Calculations on monoclinic AlInGa4Sb6 in Cm, no. 8 with DFT-PBE yield a mass density of 5.125 g/cm3, a mean distance to the closest neighbouring atom of 2.703 Å, an a-axis length of 7.698 Å, a lattice constant b of 13.34 Å, a unit-cell edge length c of 7.704 Å and a lattice angle β of the conventional cell of 109.5 °.
With DFT-PBE, we obtain for the (001) surface of Ni3Al4 in C2/m (13.6 Å film) (remark: doubtful: it includes the strain energy of another functional's geometry) a surface energy of 1.39 J/m^2.
Calculations on Co in Fm-3m with SCAN yield a calculated bandgap of 0.00 eV. As measured, it has a band gap of 0 eV (A1, metallic, no gap).
With DFT-PBE, we obtain for the (110) surface of LiMg2Pt in Fm-3m (6.8 Å film) (remark: doubtful: it includes the strain energy of another functional's geometry) a surface energy of 1.11 J/m^2.
With DFT-r2SCAN, we obtain for a substitutional Pb impurity at the Bi site (Pb_{Bi}) (4-fold site) in hexagonal Pt2Bi3 in P6_3/mmc, no. 194 (dopant: Pb, 16.7%) a mean density of states in a window of roughly ±0.4 eV centred on E_F of 0.482 states/eV per atom.
With DFT (LDA), we obtain for the (110) surface of PdSe2 in Pa-3 (8.8 Å film) a mean density of states in a window of roughly ±0.2 eV centred on E_F of 0.582 states/eV per atom.
With EAM (force field), we obtain for the (001) surface of CuAu2 in C2/c (4.6 Å film) (remark: doubtful) a surface energy of 1.30 J/m^2.
Calculations on orthorhombic PdNiB (100) in Pmn2_1, no. 31 (t_film = 7.7 Å) with DFT (LDA) yield a work function Φ of 5.33 eV.
With DFT-r2SCAN, we obtain for neutral Ge on the Si site (Ge_{Si}) (next to 3 C) in monoclinic Si5C4Ge in Cm, no. 8 (simulation box of 30 atoms) a mean outward relaxation of the nearest neighbours around the defect of 0.070 Å and a maximum change in position of a host atom of 0.075 Å.
Calculations on rhombohedral ZnGeN2 in R3m, no. 160 with PET-OMat-S+D3(BJ) (machine-learned potential) yield a V/N of 11.7 Å³/atom. In experiments on ZnGeN2 (Pna21), the volume is 11.40 Å³/atom (diffraction).
With PBE0@PBE, we obtain for a 2D slab of germanane (GeH) in P-3m1, no. 164 (1L) an electron affinity of 2.83 eV.
Calculations on rhombohedral HgPbSTe (11-20) in R3m, no. 160 (t_film = 9.6 Å) with DFT-PBEsol yield a surface energy of 0.21 J/m^2.
Calculations on monoclinic GaAl3PSb3 (010) in Cm, no. 8 (t_film = 6.3 Å) with DFT-PBEsol (remark: doubtful) yield a work function Φ of 5.00 eV.
Calculations on rhombohedral CdZn4S3Te2 (11-20) in R3m, no. 160 (t_film = 8.3 Å) with DFT-PBE yield an ionization potential of 5.53 eV.
Calculations on orthorhombic HgZnF4 in Cmmm, no. 65 with DFT (LDA) yield a V/N of 13.4 Å³/atom.
With DFT-PBE, we obtain for trigonal MnFeTe2 (10-10) in P-3m1, no. 164 (t_film = 7.2 Å) a surface energy of 0.53 J/m^2.
Calculations on trigonal HgZn3S4 (11-20) in P3m1, no. 156 (t_film = 7.7 Å) with PET-OMAD-S (machine-learned potential) yield a surface energy of 0.33 J/m^2.
With DFT-PBEsol, we obtain for trigonal LaYO3 (11-20) in P-3m1, no. 164 (t_film = 5.7 Å) an electron affinity of 1.47 eV.
With HSE06@PBE, we obtain for a 2D slab of tetragonal ZnCd3Se4 in I-42m, no. 121 (3-layer) a calculated bandgap of 1.91 eV.
With DFT-PBE, we obtain for a substitutional Se impurity at the P site (Se_{P}) (site 5 of 6) in a sheet of GeSiP2 (dopant: Se, 5.56%) (remark: doubtful) a work function Φ of 4.08 eV.
With PBE+D3(BJ), we obtain for a neutral Se-on-Sb antisite in SbInSe2Te in R3m (35-atom cell, from the pure elements) (remark: doubtful) a ΔE_f of 1.44 eV.
Calculations on a neutral In vacancy defect (Vac_{In}) in CuPt-ordered InGaP2 (in-plane biaxial strain of +1.5%, (0001) orientation (pseudocubic {111}), 28-atom simulation cell) with DFT-PBE (remark: doubtful: the moment doesn't fit the electron count, so bands are partly filled on this k-mesh) yield a net spin magnetic moment per cell of 0.792 μ_B and a maximum local spin moment of 0.283 μ_B.
Calculations on hexagonal TaNbP2 in P-6m2, no. 187 with rSCAN yield a mean density of states in a window of roughly ±0.4 eV centred on E_F of 0.208 states/eV per atom.
With DFT-PBEsol, we obtain for a neutral N vacancy defect (Vac_{N}) (next to 1 Si) in rhombohedral Hf3Si3N8 in R3, no. 146 (simulation box of 28 atoms) a mean outward relaxation of the nearest neighbours around the defect of -0.094 Å and a maximum change in position of a host atom of 0.564 Å.
With DFT-PBEsol, we obtain for a substitutional Zn impurity at the Ga site (Zn_{Ga}) in rhombohedral MnGa4 in R-3m, no. 166 (1 of 24 replaced) a mean density of states in a window of roughly ±0.4 eV centred on E_F of 0.347 states/eV per atom, a net spin magnetic moment per cell of 0.000 μ_B and a maximum local spin moment of 0.946 μ_B.
Calculations on a neutral B interstitial in AlBN2 in Cm (32-atom cell) with DFT-r2SCAN yield a net spin magnetic moment per cell of 1 μ_B and a maximum local spin moment of 0.253 μ_B.
Calculations on a substitutional Sb impurity at the Ti site (Sb_{Ti}) in hexagonal TiMoS4 in P-6m2, no. 187 (1 of 4 replaced) with GFN1-xTB (tight binding) (remark: doubtful: it relaxed to a cell whose proportions differ from the given one's by over 8%) yield a mean density of states in a window of roughly ±0.4 eV centred on E_F of 0.313 states/eV per atom.
Calculations on monoclinic NaAg2Al3O6 in C2/m, no. 12 with MACE-MPA-0 (machine-learned potential) yield a V/N of 10.7 Å³/atom.
With r2SCAN+D3(BJ), we obtain for Hf substituting for Ti in TiNb2N3 in P21/m (1 in 4) a mean density of states in a window of roughly ±0.4 eV centred on E_F of 0.363 states/eV per atom.
Calculations on a substitutional N impurity at the O site (N_{O}) in tetragonal CeO2 in I4/mmm, no. 139 (biaxial ε_∥ = +1.6% on (001), doping level 1/16) with DFT-PBE yield a net spin magnetic moment per cell of 1 μ_B and a maximum local spin moment of 0.465 μ_B.
Calculations on B2 IrAl in Pm-3m, no. 221 with PET-OMat-S (machine-learned potential) yield a formation energy per atom of -0.95 eV atom⁻¹. In the lab, it shows a formation enthalpy of -185.5 kJ/mol (powder, direct synthesis calorimetry).
Calculations on a neutral O vacancy defect (Vac_{O}) in paratellurite (TeO2) (supercell size: 24 atoms, chemical potential limit: O-rich) with DFT-PBEsol yield a ΔE_f of 2.72 eV.